{"compound": "Na₅InF₈ (sodium indium fluoride)", "space_group": "R-3m, no. 166", "method": "HSE06", "calculated smallest direct gap [eV]": 6.708}
{"compound": "La₂Ir₃GeSi₄", "space_group": "P-4m2, no. 115", "system": "P = 1.5 GPa", "method": "r²SCAN", "lattice constant a [Å]": 4.310, "lattice constant c [Å]": 9.648, "density [g/cm³]": 9.631, "mean distance to the nearest neighbour [Å]": 2.584, "mean distance from the Ge site to its 4 nearest neighbours [Å]": 2.516}
{"compound": "Zr₅SSe₈Te", "space_group": "P3m1, no. 156", "method": "PET-MAD-S 1.6 (machine-learned potential)", "remark": "doubtful: it includes the strain energy of another functional's geometry", "energy of formation [eV/atom]": -1.55}
{"compound": "Ba2PtNiS6", "space_group": "Fm-3m", "system": "at 1 GPa", "method": "HSE06", "density of states within about 0.2 eV of the Fermi level [states/eV per atom]": 0.656}
{"compound": "AlB6As7", "space_group": "R3", "method": "SOGGA", "shear modulus (Hill average) [GPa]": 101.3, "Young's modulus (Hill average) [GPa]": 240.6, "elastic constant C11 [GPa]": 272.8, "elastic constant C12 [GPa]": 58.96, "elastic constant C13 [GPa]": 49.83}
{"compound": "CdSnCl₆ (cadmium tin chloride)", "space_group": "R-3, no. 148", "method": "r²SCAN", "volume [Å³/atom]": 25.0}
{"compound": "Mg₃Rh₄Ga intermetallic", "space_group": "P4/mmm, no. 123", "method": "PBEsol", "energy of formation [eV/atom]": -0.52}
{"compound": "Pt₅Cu intermetallic", "space_group": "P4/mmm, no. 123", "method": "HSEsol", "elastic constant C33 [GPa]": 305.0, "elastic constant C44 [GPa]": 63.22, "Poisson's ratio (Hill average)": 0.408, "longitudinal speed of sound in a polycrystal [km/s]": 4.113, "transverse speed of sound in a polycrystal [km/s]": 1.623, "elastic Debye temperature [K]": 225.8}
{"compound": "ZrRu5Si4", "space_group": "P4/mmm", "method": "HSE06", "calculated band gap [eV]": 0.00}
{"compound": "PbCd₄Se₅ (lead cadmium selenide)", "space_group": "Imm2, no. 44", "system": "-3% [001] uniaxial strain", "method": "HSE06", "volume [Å³/atom]": 30.8}
{"compound": "ZrVMo₂N₄ (zirconium vanadium molybdenum nitride)", "space_group": "P3m1, no. 156", "method": "r²SCAN", "density of states within about 0.2 eV of the Fermi level [states/eV per atom]": 0.459}
{"compound": "TiO₂ (titanium oxide)", "space_group": "P6₂22, no. 180", "method": "PET-OMat-S (machine-learned potential)", "volume [Å³/atom]": 20.2, "measured": "TiO2 (P42/mnm): volume 10.41 Å³/atom (diffraction)"}